Simulation summary

[DFT-LDA] WIr2Cu (P4/mmm, tetragonal): density of states within about 0.2 eV of the Fermi level = 0.787 states/eV per atom, mean Fermi velocity = 5.307 10⁵ m/s
[DFT (r2SCAN)] rock-salt ZrN (Fm-3m), -2.25% biaxial strain in the (001) plane: density of states within about 0.2 eV of the Fermi level = 0.311 states/eV per atom, mean Fermi velocity = 10.58 10⁵ m/s, Drude plasma energy (mean over directions) = 9.188 eV, Drude plasma energy (in the basal plane) = 9.307 eV, Drude plasma energy (along c) = 8.944 eV, resistivity times mean free path, ρλ (mean over directions) = 6.492 10⁻¹⁶ Ω m² [expt.: ZrN (Fm-3m): plasma energy = 7.66 eV (film, 295 K, Drude-Lorentz fit to published optical spectra), plasma energy = 8.07 eV (film, 295 K, Drude-Lorentz fit to published optical spectra), plasma energy = 8.07 eV (at room temperature, by spectroscopic ellipsometry, on an epitaxial film)]
[DFT (PBE)] AgSn3 (P-3m1): density of states within about 0.2 eV of the Fermi level = 0.494 states/eV per atom, mean Fermi velocity = 9.272 10⁵ m/s
[AM05] L11 PtAg (R-3m): density of states within about 0.2 eV of the Fermi level = 0.385 states/eV per atom, mean Fermi velocity = 8.562 10⁵ m/s
[DFT (PBEsol)] rock-salt ScS (Fm-3m), at 4 GPa: density of states within about 0.2 eV of the Fermi level = 0.480 states/eV per atom, mean Fermi velocity = 7.833 10⁵ m/s, Drude plasma energy (mean over directions) = 6.995 eV, resistivity times mean free path, ρλ (mean over directions) = 8.278 10⁻¹⁶ Ω m²
[AM05] VTaC2 (P-6m2, hexagonal): density of states within about 0.2 eV of the Fermi level = 0.546 states/eV per atom, mean Fermi velocity = 4.641 10⁵ m/s
[DFT (PBE)] Pt (Fm-3m), at 1.5 GPa: density of states within about 0.2 eV of the Fermi level = 1.877 states/eV per atom, mean Fermi velocity = 4.127 10⁵ m/s, Drude plasma energy (mean over directions) = 8.568 eV, resistivity times mean free path, ρλ (mean over directions) = 3.568 10⁻¹⁶ Ω m² [expt.: Pt (Fm-3m) at ambient pressure: plasma energy = 5.15 eV (Drude fit by eye to infrared optical constants)]
[DFT (PBEsol)] α-Ti (P6_3/mmc, hexagonal): density of states within about 0.2 eV of the Fermi level = 1.053 states/eV per atom, mean Fermi velocity = 2.552 10⁵ m/s, Drude plasma energy (mean over directions) = 3.936 eV, Drude plasma energy (in the basal plane) = 3.883 eV, Drude plasma energy (along c) = 4.038 eV, resistivity times mean free path, ρλ (mean over directions) = 11.37 10⁻¹⁶ Ω m² [expt.: plasma energy = 2.52 eV (Drude fit by eye to infrared optical constants)]